Simulation summary

At the DFT (LDA) level, L10 NiCu shows a lattice constant a of 2.439 Å, a lattice constant c of 3.509 Å, a density of 9.722 g/cm³ and a mean distance to the nearest neighbour of 2.439 Å.
According to DFT-PBE, 2H-silver gallium oxide ((0001) biaxial strain, ε = -3.6%) has a lattice constant a of 2.929 Å, a lattice constant c of 12.68 Å, a density of 7.385 g/cm³, a mean distance to the nearest neighbour of 2.024 Å, a shortest distance from Ag to its first shell of neighbours of 2.119 Å and a longest distance from Ag to its first shell of neighbours of 2.119 Å.
At the PBE+D3(BJ) level, hexagonal MoSSe (P-6m2, hexagonal) ((0001) biaxial strain, ε = -1%) shows a lattice constant a of 3.178 Å, a lattice constant c of 12.45 Å, a density of 6.314 g/cm³, a mean distance to the nearest neighbour of 2.458 Å, a shortest distance from Mo to its first shell of neighbours of 2.406 Å and a longest distance from Mo to its first shell of neighbours of 2.510 Å.
According to DFT-PBEsol, TaNbSiGe (Pmm2) has a lattice constant a of 3.206 Å, a lattice constant b of 8.114 Å, a lattice constant c of 4.953 Å, a density of 9.655 g/cm³, a mean distance to the nearest neighbour of 2.664 Å and a shortest distance from Si to its first shell of neighbours of 2.645 Å.
At the DFT-PBE level, Cu6SnGe (Pmm2) (-0.8% uniaxial strain along [010]) shows a lattice constant a of 4.293 Å, a lattice constant b of 5.494 Å, a lattice constant c of 4.689 Å, a density of 8.598 g/cm³, a mean distance to the nearest neighbour of 2.628 Å and a shortest distance from Ge to its first shell of neighbours of 2.636 Å.
At the DFT-PBEsol level, FePtNi2 (R-3m) shows a lattice constant a of 2.607 Å, a lattice constant c of 24.64 Å, a density of 12.65 g/cm³, a mean distance to the nearest neighbour of 2.484 Å, a shortest distance from Ni to its first shell of neighbours of 2.443 Å and a longest distance from Ni to its first shell of neighbours of 2.651 Å.
At the DFT-PBEsol level, Sc2GaAlN4 (P3m1) (+0.8% biaxial strain in the (0001) plane) shows a lattice constant a of 3.343 Å, a lattice constant c of 20.85 Å, a density of 3.993 g/cm³, a mean distance to the nearest neighbour of 1.976 Å, a shortest distance from N to its first shell of neighbours of 1.872 Å and a longest distance from N to its first shell of neighbours of 2.131 Å.
At the PBE+U level, orthorhombic CsLi3Gd2Te5 (Cmcm, orthorhombic) shows a lattice constant a of 4.550 Å, a lattice constant b of 16.55 Å and a lattice constant c of 18.92 Å.
According to DFT-PBE, hexagonal Pd3Ni3GeSi2 (P-6, hexagonal) ((0001) biaxial strain, ε = +1.5%) has a lattice constant a of 6.315 Å, a lattice constant c of 3.449 Å, a density of 8.702 g/cm³, a mean distance to the nearest neighbour of 2.411 Å, a shortest distance from Si to its first shell of neighbours of 2.345 Å and a longest distance from Si to its first shell of neighbours of 2.520 Å.
At the DFT-PBEsol level, anti-ThCr2Si2-type Er2BiO2 (I4/mmm) shows a lattice constant a of 3.807 Å, a lattice constant c of 13.67 Å, a density of 9.644 g/cm³, a mean distance to the nearest neighbour of 2.466 Å, a shortest distance from O to its first shell of neighbours of 2.192 Å and a longest distance from O to its first shell of neighbours of 2.192 Å. Experiment gives it a = 3.845 Å (powder).
At the PBE+D3(BJ) level, W2SSe3 (P3m1) (-1% uniaxial strain along [1-100]) shows a lattice constant a of 3.221 Å, a lattice constant c of 12.63 Å, a density of 9.261 g/cm³, a mean distance to the nearest neighbour of 2.485 Å, a shortest distance from W to its first shell of neighbours of 2.411 Å and a longest distance from W to its first shell of neighbours of 2.536 Å.
According to DFT-PBE, hexagonal Mg2Ni (P6_222, hexagonal) (at 5 GPa) has a lattice constant a of 5.083 Å, a lattice constant c of 12.92 Å, a density of 3.699 g/cm³, a mean distance to the nearest neighbour of 2.590 Å, a shortest distance from Ni to its first shell of neighbours of 2.542 Å and a longest distance from Ni to its first shell of neighbours of 2.630 Å. When Mg2Ni (P6222) at ambient pressure is measured, a = 5.216, c = 13.2 Å. When Mg2Ni (hexagonal, P6222) at ambient pressure is measured, the density is 3.43 g/cm³ (calculated from unit cell).
According to DFT-PBEsol, monoclinic HfO2 (P21/c) has a lattice constant a of 5.099 Å, a lattice constant b of 5.174 Å, a lattice constant c of 5.265 Å, a density of 10.21 g/cm³, a mean distance to the nearest neighbour of 2.073 Å and a β of the conventional cell of 99.59 °. Experimentally, HfO2 (P21/c) has a = 5.116, b = 5.172, c = 5.295 Å (on the paper's own axes) and a density of 10.108 g/cm³ (monoclinic, baddeleyite type, 298 K, X-ray density).
At the DFT-PBE level, tetragonal Ba2PbSnO6 (P4/mmm, tetragonal) shows a lattice constant a of 4.274 Å, a lattice constant c of 8.562 Å, a density of 7.396 g/cm³ and a mean distance to the nearest neighbour of 2.285 Å.
According to DFT-PBE, trigonal ZnMnSeS (P3m1, trigonal) ((0001) biaxial strain, ε = -1.6%) has a lattice constant a of 3.946 Å, a lattice constant c of 26.70 Å, a density of 4.269 g/cm³, a mean distance to the nearest neighbour of 2.427 Å, a shortest distance from Zn to its first shell of neighbours of 2.361 Å and a longest distance from Zn to its first shell of neighbours of 2.470 Å.
At the DFT-PBE level, hexagonal yttrium orthoaluminate (P6_3/mmc, hexagonal) ((11-20) biaxial strain, ε = +4.5%) shows a lattice constant a of 3.563 Å, a lattice constant c of 11.98 Å, a density of 4.316 g/cm³, a mean distance to the nearest neighbour of 1.979 Å, a shortest distance from O to its first shell of neighbours of 1.885 Å and a longest distance from O to its first shell of neighbours of 2.134 Å. When unstrained YAlO3 (hexagonal, P63/mmc) is measured, a = 3.678, c = 10.52 Å. When unstrained YAlO3 (perovskite, Pnma) is measured, the density is 5.35 g/cm³ (from unit-cell volume).
According to DFT-PBE, orthorhombic Mn5FeSn2 (Amm2, orthorhombic) ((010) biaxial strain, ε = -1.2%) has a lattice constant a of 4.249 Å, a lattice constant b of 5.505 Å, a lattice constant c of 9.303 Å, a density of 8.667 g/cm³, a mean distance to the nearest neighbour of 2.512 Å and a shortest distance from Fe to its first shell of neighbours of 2.440 Å.
According to DFT-PBEsol, Sr2HfRuO6 (P4/mmm) has a lattice constant a of 5.671 Å, a lattice constant c of 3.967 Å, a density of 7.168 g/cm³ and a mean distance to the nearest neighbour of 2.145 Å.
At the rev-vdW-DF2 level, hexagonal BeAg2SiC2 (P-6m2, hexagonal) shows a lattice constant a of 3.095 Å, a lattice constant c of 9.268 Å, a density of 5.979 g/cm³ and a mean distance to the nearest neighbour of 2.060 Å.
At the DFT-PBE level, ZrSi2 (Cmcm) (+3.6% biaxial strain in the (001) plane) shows a lattice constant a of 3.838 Å, a lattice constant b of 15.33 Å, a lattice constant c of 3.608 Å, a density of 4.611 g/cm³, a mean distance to the nearest neighbour of 2.605 Å and a shortest distance from Zr to its first shell of neighbours of 2.762 Å. In experiments on ZrSi2 (Cmcm), a = 3.698, b = 14.761, c = 3.665 Å (X-ray powder diffraction, on the paper's own axes). In experiments on unstrained ZrSi2 (Cmcm), the density is 4.9 g/cm³ (theoretical density).
At the DFT-PBEsol level, tetragonal Fe2NiB (I-4, tetragonal) ((001) biaxial strain, ε = +1.5%) shows a lattice constant a of 8.528 Å, a lattice constant c of 4.104 Å, a density of 8.064 g/cm³, a mean distance to the nearest neighbour of 2.108 Å, a shortest distance from Ni to its first shell of neighbours of 2.085 Å and a longest distance from Ni to its first shell of neighbours of 2.679 Å.
At the DFT-PBEsol level, glaserite-type K3NaCr2O8 (+1% uniaxial strain parallel to [0001]) shows a lattice constant a of 5.812 Å, a lattice constant c of 7.560 Å, a density of 2.796 g/cm³, a mean distance to the nearest neighbour of 1.920 Å, a shortest distance from K to its first shell of neighbours of 2.593 Å and a longest distance from K to its first shell of neighbours of 2.907 Å. Measurements on unstrained K3NaCr2O8 (hexagonal, P-3m1) find a density of 2.767 g/cm³. Measurements on unstrained K3NaCr2O8 (P-3m1) find a = 5.857, c = 7.521 Å (diffraction).
At the DFT-PBE level, AuIn2 (R3m) (-0.75% uniaxial strain along [0001]) shows a lattice constant a of 3.727 Å, a lattice constant c of 18.86 Å, a density of 9.367 g/cm³, a mean distance to the nearest neighbour of 2.878 Å, a shortest distance from In to its first shell of neighbours of 2.878 Å and a longest distance from In to its first shell of neighbours of 2.879 Å. Measurements on unstrained AuIn2 (Fm-3m) find a density of 10.3 g/cm³.
According to PBE+D3(BJ), MoReS2Te2 (P3m1) (-1.5% biaxial strain in the (0001) plane) has a lattice constant a of 3.235 Å, a lattice constant c of 12.99 Å, a density of 8.485 g/cm³, a mean distance to the nearest neighbour of 2.500 Å, a shortest distance from S to its first shell of neighbours of 2.357 Å and a longest distance from S to its first shell of neighbours of 2.397 Å.